Computed values

- Zn2CdS2Se [I-4m2]: HSE06@PBE calculated direct gap Eg,dir 2.373 eV
- AlSb (aluminium antimonide) [F-43m], under biaxial strain of +3% in the (110) plane: PBE+D3 calculated direct gap Eg,dir 0.843 eV [lab value: unstrained AlSb (F-43m): smallest direct gap 2.22 eV (300 K)]
- α-caesium chloride: DFT-PBEsol average volume per atom 33.7 Å³/atom [lab value: volume 35.04 Å³/atom (diffraction)]
- Ga2BP3 [P3m1]: DFT-PBE incompressibility 93 GPa